Simulation summary

As measured, Cu3VSe4 (P-43m) has a thermal conductivity of 5.79 W/(m K) (295 K, home-made apparatus). sulvanite-type copper vanadium selenide (300 K) was studied in DFT-r2SCAN, where its phonon thermal conductivity equals 7.1 W m⁻¹ K⁻¹, its lattice contribution to thermal conductivity in the isotopically pure limit equals 7.2 W m⁻¹ K⁻¹, its κ_L at 100 nm grain size equals 3.4 W m⁻¹ K⁻¹, its lattice thermal diffusivity α_L equals 4.0 mm²/s, its heat capacity at constant volume (C_v) equals 1.78 MJ/(m³ K) and its heat-capacity-weighted anharmonic linewidth (% of frequency) equals 1.3.
Within r2SCAN + SOC, holes in monoclinic MgZnGe₂O₆ (space group C2/c) is found to have a (PF/τ)_max (300 K) of 23 ×10¹⁰ W/(m K² s), a (PF/τ)_max (600 K) of 30 ×10¹⁰ W/(m K² s) and a (PF/τ)_max (900 K) of 30 ×10¹⁰ W/(m K² s).
Within DFT-r2SCAN, trigonal SrGaGeH (space group P3m1) is found to have a C11 of 143 GPa, a C12 of 31.8 GPa, a C13 of 21.2 GPa, a C33 of 73.6 GPa, a C44 of 41.4 GPa and a C14 of -15.4 GPa.
Experiment gives BiCrO3 (C2/c) a volume of 11.78 Å³/atom (7 K, diffraction). BiCrO3 (space group C2/c) was studied in r2SCAN+U, where its V/N equals 11.9 Å³/atom.